Computed values

crystal  symmetry  case  theory  remark  net magnetization [Bohr magnetons per atom]  measured
C12H12F4CuN2  P-1  -  HSE06+D3(BJ)  -  0.03  -
Cs2MnF6  P-3m1  -1% biaxial strain in the (0001) plane  B1WC  -  0.33  -
UPS  P4/nmm  -  HSE06  -  0.89  saturation moment per atom 0.3467 μB (5 K, spontaneous moment from easy-axis magnetisation)
Ca₂OsBiO₆  R3̄  -3% biaxial strain in the (0001) plane, other dimensions held  optB88-vdW  -  0.29  -
IrCr₂SbO₈  Cmmm  -  HSE06  doubtful  0.33  -
hcp Fe  -  spins up-up-down  r²SCAN  -  0.71  Fe (bcc ferrite (α)): saturation moment per atom 2.22 μB
Eu₂STe  P4/mmm  +3% uniaxial strain along [100]  PBEsol  -  3.48  -
Mo3Co2Cu3  R32  on the lattice of Mo3Rh2Cu3  r²SCAN  -  0.29  -
FeCoPt₅  R3m  -  r²SCAN  -  0.99  -
FeGaO₄  I4₁md  -1.6% biaxial strain in the (001) plane  r²SCAN  -  0.00  -
CuCl₂  P2₁/c  -  r²SCAN  -  0.33  -
KMnF₃  I4/mcm  +1.5% uniaxial strain along [001]  r²SCAN  not the ground state  1.00  -
MnFeCo₂Ni₄  Pmm2  on the lattice of MnFePd2Ni4  optPBE-vdW  -  1.49  -
AlVNb2O8  Cm  spins alternating (110) planes  r²SCAN  -  0.00  -
CaV₂In₄  I4/mmm  on the lattice of CaTi2In4  LDA  -  0.11  -
Fe₆PtPdNi₂  P4mm  -4.5% biaxial strain in the (001) plane  PBEsol  -  1.75  -